DFT results

Y4RhNi [C2/c], (001) surface, 5.0 Å film by r²SCAN → E_vac − E_F 2.94 eV
cubic YFeF6 [Fm-3m, cubic], (110) slab, 8.7-Å-thick slab by LDA+U → E_vac − E_F 6.90 eV
monoclinic Ta6Nb2CN3 [P2/m, monoclinic] by MS-PBEl → electronic density of states near the Fermi level (within about 0.4 eV) 0.393 states/eV per atom
Mg2RuIn [P63/mmc], Pb substituting for In, 1 in 8 by PET-MAD-S 1.6 (machine-learned potential) → ΔE_sub 0.38 eV
tetragonal Ti2FeRh2CuAl2 [P-4m2, tetragonal], neutral Ti on the Rh site (Ti_Rh) (site 1 of 2), 32-site supercell, all Δμ = 0 relative to the elemental phases by GGA-PBEsol → E_form 2.25 eV
nine-layer rhombohedral BaRuO3, substitutional Sr on the Ba site (Sr_Ba) (site 2 of 2), site fraction 1/6 by GGA-PBEsol → ΔE_sub 0.27 eV
monoclinic ordered GaP0.125As0.875 [P2, monoclinic], substitutional In on the Ga site (In_Ga) (site 3 of 4), site fraction 1/16 by r²SCAN → lattice constant a 8.011 Å, lattice constant b 5.667 Å, cell parameter along the c axis 8.960 Å, average bond length at the dopant site (4 nearest neighbors) 2.584 Å, ΔV_atom/V_atom 1.474 %
2H-LiNbS2 [P63/mmc] by GGA-PBEsol → average volume per atom 15.4 Å³/atom; vs measured: volume 15.49 Å³/atom (diffraction)
monoclinic Mg4CdBeS3Te3 [Cm, monoclinic] by WC → ΔE_f -0.91 eV atom⁻¹
Sc2SnN [P63/mmc], (11-20) surface, 6.5 Å film by r²SCAN → electronic density of states near the Fermi level (within about 0.2 eV) 0.674 states/eV per atom
orthorhombic TiMoNi2Al4 [Pmm2, orthorhombic], neutral Al vacancy defect (v_Al) (next to 4 Al, 2 Mo, 6 Ni and 2 Ti), 32-site supercell, all Δμ = 0 relative to the elemental phases by MACE-MPA-0 (machine-learned potential) → E_form 2.69 eV
rhombohedral La8Rh3Co [R-3m, rhombohedral], neutral Co on the Rh site (Co_Rh), 24-site supercell, all Δμ = 0 relative to the elemental phases by GGA-PBEsol → E_form 1.29 eV
tetragonal Nb5Se4 [I4/m, tetragonal] by AM05 → electronic density of states near the Fermi level (within about 0.4 eV) 0.569 states/eV per atom
tetragonal MgNiIn5 [P4/mmm, tetragonal], substitutional Ag on the Mg site (Ag_Mg), site fraction 1/4 by r2SCAN+SOC → ΔE_sub 0.53 eV
trigonal In3Ga3As2Sb4 [P3m1, trigonal], substitutional Pb on the In site (Pb_In) (site 1 of 3), site fraction 1/9 by MACE-MPA-0 (machine-learned potential) → ΔE_sub 0.72 eV
cubic NbCr [Pm-3m, cubic], (110) slab, 10.8-Å-thick slab by GGA-PBEsol → surface energy per unit area 2.82 J m⁻²
TaNb2Si2 [P4/mbm], (100) surface, 10.0 Å film by GGA-PBEsol → electronic density of states near the Fermi level (within about 0.2 eV) 0.603 states/eV per atom
δ′-NbN [P63/mmc] by HSE03 → electronic density of states near the Fermi level (within about 0.4 eV) 0.161 states/eV per atom
A15 Nb3Al, substitutional Lu on the Nb site (Lu_Nb), Lu doping level: 16.7% by r²SCAN → average bond length at the dopant site (14 nearest neighbors) 3.095 Å, ΔV_atom/V_atom 5.936 %
Ta2Se, neutral Ta vacancy defect (v_Ta) (14-fold site) in a sheet, in the selenium-rich limit, using a cell of 54 atoms by LDA (remark: doubtful: it includes the strain energy of another functional's geometry) → E_form 2.65 eV
Ti2Co2Cu2GaIn [P-4m2] by GGA-PBEsol → average volume per atom 13.3 Å³/atom
Zr2TiAu [P4/mmm], (110) surface, 6.6 Å film by BEEF-vdW → electronic density of states near the Fermi level (within about 0.2 eV) 1.377 states/eV per atom
cubic Cu7Al [Fm-3m, cubic], neutral Cu vacancy defect (v_Cu) (next to 2 Al and 10 Cu), cell size N_atoms = 32 by r²SCAN → electronic density of states near the Fermi level (within about 0.4 eV) 0.285 states/eV per atom
orthorhombic Rb2PtTe2 [Immm, orthorhombic], (100) slab, 8.0-Å-thick slab by r²SCAN → E_vac − E_F 3.34 eV